Simulation summary

[PET-OMAD-S (machine-learned potential)] BaGa4Mg (space group P6/mmm): Voigt–Reuss–Hill shear modulus = 24.30 GPa, Young's modulus E in the Hill approximation = 61.39 GPa, C11 = 76.75 GPa, C12 = 35.64 GPa, C13 = 21.93 GPa, C33 = 77.39 GPa
[HSEsol] MoTi (space group C2/m): volume per atom = 15 Å^3/atom
[PET-OMAD-S (machine-learned potential)] GeN4SiZn2 (space group I-4): Voigt–Reuss–Hill shear modulus = 103.9 GPa, Young's modulus E in the Hill approximation = 263.3 GPa, C11 = 278.1 GPa, C12 = 142.6 GPa, C13 = 148.6 GPa, C33 = 264.1 GPa
[r2SCAN] Zn4Pb3Se3Te4 (space group R3m): volumetric mass density = 6.069 g/cm³, average nearest-neighbor distance = 2.693 Å, unit cell dimension a = 4.202 Å, cell length c = 87.53 Å, mean bond length between the Pb site and its 4 nearest neighbours = 3.112 Å
[PBEsol+DMFT] Co4MnPt (space group Cmmm): largest lasting magnetic moment of any d shell in the paramagnetic regime = 3.605 μB, largest instantaneous d-shell moment m_inst = 3.765 μB
[r2SCAN] Al3MgRh4 (space group Cmmm), +1.5% biaxial strain in the (001) plane: D(E) averaged from about 0.2 eV below to about 0.2 eV above EF = 0.177 states/eV per atom, energy relative to the unstrained structure = 6.687 meV atom⁻¹, direction-averaged in-plane stress σip (positive for tension) = 5.357 GPa
[PET-OMat-S (machine-learned potential)] ErLiNiSn (space group F-43m): longitudinal sound velocity vl (polycrystalline) = 4.362 km s⁻¹, transverse acoustic velocity vT in polycrystalline form = 2.609 km s⁻¹, elastic Debye temperature θD = 332.9 K
[PET-OMat-S (machine-learned potential)] Al8CoMo2Pt (space group R3): volume per atom = 15 Å^3/atom
[rev-vdW-DF2] AsSY (space group Pnma): ΔEf = -1.7 eV/atom
[PBEsol] Fe2MnZn3 (space group Cmmm): D(E) averaged from about 0.2 eV below to about 0.2 eV above EF = 0.586 states/eV per atom, degree of spin polarisation around EF = -33.69 %, highest spin moment of any atom = 2.663 μB
[PET-OMat-S (machine-learned potential)] AsC2SnTa4 (space group P-6m2): B0 = 181 GPa
[r²SCAN-L] rocksalt cadmium oxide, -1% biaxial strain in the (110) plane: volume per atom = 13 Å^3/atom; vs experimental value: unstrained CdO (Fm-3m): volume 12.94 Å³/atom (diffraction)
[HSE06] Nb3NiO8 (space group Cm): net spin moment = 0.2 μB/atom
[r2SCAN] Co2Nb3Si4Ta (space group Cm): volume per atom = 14 Å^3/atom
[r2SCAN] As4Hf4IrRh3 (space group P-43m): ΔEf = -1.1 eV/atom
[BEEF-vdW] CGe5Si4 (space group Imm2): D(E) averaged from about 0.2 eV below to about 0.2 eV above EF = 0.074 states/eV per atom